DFT-r2SCAN gives orthorhombic HfZr₂N [Immm, #71] (remark: without LO-TO splitting) a highest zone-center phonon frequency of 555 cm-1.

PET-MAD-S 1.6 (machine-learned potential) predicts that tetragonal NbRuPt₂ [P4/mmm, #123] has a lowest optical phonon at the zone centre (negative if imaginary) of 99.09 cm⁻¹.

When NaInS2 (R-3m) is measured, the volume is 20.76 Å³/atom (diffraction). DFT (LDA) gives trigonal NaInS₂ [P3̄m1, #164] a volume of 20.1 Å³/atom.

DFT-HSE06 gives SrPt3Tl2 [P6/mmm] a density of states within about 0.2 eV of the Fermi level of 0.271 states/eV per atom, a shear modulus (Hill average) of 46.49 GPa, a Young's modulus (Hill average) of 122.0 GPa, an elastic constant C11 of 160.7 GPa, an elastic constant C12 of 61.32 GPa and an elastic constant C13 of 78.39 GPa.

r2SCAN+D3(BJ)-ATM+SOC predicts that trigonal Rh₃P₃I₅F [P31m, #157] has a volume of 24.5 Å³/atom.

DFT-PBEsol gives tetragonal BaRhAl₆ [P4/mmm, #123] a volume of 20.1 Å³/atom.

When CuGaSe2 (I-42d) is measured, the band gap is 1.68 eV (chalcopyrite, 300 K). r2SCAN0 predicts that chalcopyrite CuGaSe2 [I-42d] has a computed smallest direct gap of 2.247 eV.

DFT-r2SCAN predicts that Ga2Al2PBi3 [R3m] (on the lattice of Ga2Al2PSb3) has a density of states within about 0.2 eV of the Fermi level of 0.065 states/eV per atom.

DFT-HSE06 gives cubic W₃Fe [Fm3̄m, #225] (remark: not the ground state; without LO-TO splitting) a highest zone-center phonon frequency of 231 cm-1.

DFT-r2SCAN gives Sr2ZnO3 [Immm] a volume of 14.6 Å³/atom.

DFT-PBEsol gives rhombohedral Ag₃NbS₃Se [R3m, #160] (remark: doubtful) a mean electron effective mass of 1.29 m_e.

DFT-r2SCAN predicts that cubic AgCuSb [F4̄3m, #216] has a phonon-limited resistivity at 300 K of 9.0 μΩ cm.